With r2SCAN meta-GGA, we obtain for Sc₅Ni₄Zn(110) surface (P4/mmm, no. 123) (8.9 Å thin film) a density of states within about 0.2 eV of the Fermi level of 0.712 states/eV per atom.
With HSE06 hybrid DFT, we obtain for CdZnSe₂ (R3m, no. 160) a computed widest gap near the Fermi level of 1.685 eV and a computed gap between filled and empty levels of 1.685 eV. When CdZnSe2 (alloy, F-43m) is measured, the band gap is 2.1 eV (experimental value quoted from Adachi's 2009 compilation).
Calculations on MgTe₂(010) surface (Pnnm, no. 58) (10.6 Å thin film) with HSE06 hybrid DFT yield an ionization energy of 5.16 eV.
With DFT (PBEsol), we obtain for a (101) surface slab of EuRu₂As₂ (thickness of about 8 Å, with substitution of the outermost As by Sb) a net magnetic moment of 1.37 μB/atom.
With DFT-LDA, we obtain for Mg₂Rh₃In(101) surface (P4/mmm, no. 123) (11.9 Å thin film) a density of states within about 0.2 eV of the Fermi level of 0.615 states/eV per atom.
Calculations on Cd₂ZnSe₃ (P31m, no. 157) with WC yield a computed band gap of 0.73 eV. As measured, Cd2ZnSe3 (alloy, P63mc) has a band gap of 1.99 eV (295 K, photoluminescence).
Calculations on InGa₂B₂P₅(112̄0) surface (R3m, no. 160) (3.6 Å thin film) with r²SCAN+D3(BJ)-ATM yield an electron affinity of 3.90 eV.
With r2SCAN meta-GGA, we obtain for V2Au (C2/m) a shortest distance between two atoms of 2.472 Å.